DFT results

[LDA] YNbN2 (space group R-3m, No. 166): D(E) averaged from about 0.2 eV below to about 0.2 eV above EF = 0.376 states/eV per atom, ⟨vF⟩ = 5.369 10⁵ m/s, directionally averaged bare plasma frequency = 5.425 eV, free-carrier plasma energy in the ab plane = 5.904 eV, Drude plasma energy ħω_p along the c axis = 4.312 eV, bulk resistivity × MFP, directional mean = 10.51 10⁻¹⁶ Ω m²
[PBEsol] Tl4AgBr3I2 (space group C2/m, No. 12): electron effective mass = 0.50 m0
[LDA] magnesium boronitride (space group P4/mmm, No. 123): mean atomic volume = 10.3 Å^3/atom [observed: Mg3BN3 (P63/mmc): volume = 12.46 Å³/atom (diffraction)]
[HSE06] Pb3ZnSnTe5 (space group R3m, No. 160) (remark: doubtful: so small a gap may close between the k-points): theoretical bandgap energy = 0.08 eV
[PBEsol+DMFT] V2CrW3Pt6 (space group C2/m, No. 12) (remark: not the ground state): largest persistent d-electron local moment in the paramagnet = 1.382 μB, instantaneous d-shell moment (maximum over sites) = 2.463 μB, ratio of the quasiparticle effective mass to the band mass = 1.542
[r2SCAN] ordered In0.4Ga0.6N (space group R3m, No. 160): ρ = 6.489 g cm⁻³, mean distance to the closest neighbouring atom = 1.991 Å, lattice constant a = 3.316 Å, cell length c = 41.02 Å, mean N-site bond distance (CN = 4) = 2.040 Å
[PBEsol] WPt3 (space group Pm-3m, No. 221): lowest zone-center optical phonon frequency (negative if imaginary) = 103.2 cm⁻¹
[HSE06] CsAu2Cl2I (space group P21/m): heat of formation = -0.76 eV/atom
[r2SCAN] BaSr2CaSeS3 (space group Pm, No. 6): εs = 13.2
[r2SCAN+rVV10] Ba6SrCa2Zn3 (space group Cmm2, No. 35), +1.5% biaxial strain in the (001) plane: mean atomic volume = 43.8 Å^3/atom
[MACE-MPA-0 (machine-learned potential)] WTi2TaC4 (space group R3m, No. 160): shear modulus (VRH average) = 191.3 GPa, Young's modulus (Voigt–Reuss–Hill average) = 478.6 GPa, elastic stiffness constant C11 = 560.5 GPa, elastic stiffness constant C12 = 177.4 GPa, elastic stiffness constant C13 = 218.3 GPa, elastic stiffness constant C33 = 531.1 GPa
[GW (G0W0@HSE06)] BaTa2As2O11 (space group R-3m, No. 166), +1.2% biaxial strain in the (11-20) plane: theoretical bandgap energy = 5.14 eV
[PBEsol] Ga5AlN6 (space group C222, No. 21): mean atomic volume = 11.2 Å^3/atom
[SevenNet-0 (machine-learned potential)] Zr4B2SbS (space group P-6m2): lowest zone-center optical phonon frequency (negative if imaginary) = 57.47 cm⁻¹
[mBEEF] zinc carbodiimide (space group R-3m, No. 166), -0.8% biaxial strain in the (11-20) plane: mean atomic volume = 10.9 Å^3/atom [observed: unstrained ZnCN2 (I-42d): volume = 13.16 Å³/atom (293 K, diffraction)]
[MS-B86bl] La3SnO2 (space group Fmmm, No. 69): D(E) averaged from about 0.4 eV below to about 0.4 eV above EF = 0.412 states/eV per atom
[PBEsol] Ga2B4As3Bi3 (space group P3m1, No. 156): elastic stiffness constant C44 = 49.57 GPa, polycrystalline Poisson's ratio ν (Hill average) = 0.217, longitudinal wave speed cL in a polycrystal = 4.665 km s⁻¹, transverse wave speed cT in a polycrystalline solid = 2.803 km s⁻¹, elastic-constant Debye temperature TD = 340.4 K
[PBEsol] In2GaAs3 (space group I-4m2, No. 119) (remark: without LO-TO splitting): maximum zone-center phonon frequency (no LO-TO splitting) = 241 cm⁻¹
[MS-B86bl] CaNb2Pt2 (space group I4/mmm, No. 139): mean atomic volume = 20.7 Å^3/atom
[rSCAN] Mo3Cu2Al (space group P4/mmm): D(E) averaged from about 0.2 eV below to about 0.2 eV above EF = 0.558 states/eV per atom
[PBEsol] Ti2SiC (space group P4/mmm), -0.5% uniaxial strain along [100]: mean atomic volume = 12.9 Å^3/atom
[BEEF-vdW] Ta2Nb2AsN3 (space group Pmm2, No. 25), +1.6% biaxial strain in the (001) plane: E_strain = 10.19 meV per atom, mean biaxial stress (tension positive) = 8.074 GPa
[r2SCAN] Cu2ZnIn2Se5 (space group Cm, No. 8): lowest zone-center optical phonon frequency (negative if imaginary) = 42.44 cm⁻¹
[r2SCAN+D3(BJ)+SOC] Hf2PdPt3 (space group P4mm, No. 99): mean atomic volume = 16.8 Å^3/atom
[PBEsol] KAuSe2O8 (space group P-1), on the lattice of RbAuSe2O8: theoretical Eg (direct) = 2.197 eV
[PET-OMAD-S (machine-learned potential)] TaNb2W2Mo (space group Amm2, No. 38): shear modulus (VRH average) = 67.93 GPa, Young's modulus (Voigt–Reuss–Hill average) = 184.4 GPa, polycrystalline Poisson's ratio ν (Hill average) = 0.357, longitudinal wave speed cL in a polycrystal = 4.681 km s⁻¹, transverse wave speed cT in a polycrystalline solid = 2.207 km s⁻¹, elastic-constant Debye temperature TD = 290.6 K
[r2SCAN] MoSi2-type Ti2Pd, -0.75% biaxial strain in the (110) plane: mean atomic volume = 15.8 Å^3/atom [observed: unstrained Ti2Pd (I4/mmm): volume = 16.00 Å³/atom (diffraction)]
[r2SCAN] perovskite KZnF3 (space group Pm-3m), -1.5% biaxial strain in the (001) plane: E_strain = 3.663 meV per atom, mean biaxial stress (tension positive) = -2.765 GPa
[HSE06] MgCd2ZnSe4 (space group P-42m, No. 111): electron effective mass = 0.14 m0
[SCAN] NbCoMo4 (space group Cmm2, No. 35), +1.6% biaxial strain in the (001) plane: D(E) averaged from about 0.2 eV below to about 0.2 eV above EF = 0.729 states/eV per atom
[r2SCAN] A15 V3Pt (space group Pm-3n, No. 223), +2.4% biaxial strain in the (001) plane (remark: doubtful): E_strain = 22.13 meV per atom
[r2SCAN-L] AgCu3Pt2 (space group P3m1, No. 156): D(E) averaged from about 0.2 eV below to about 0.2 eV above EF = 0.373 states/eV per atom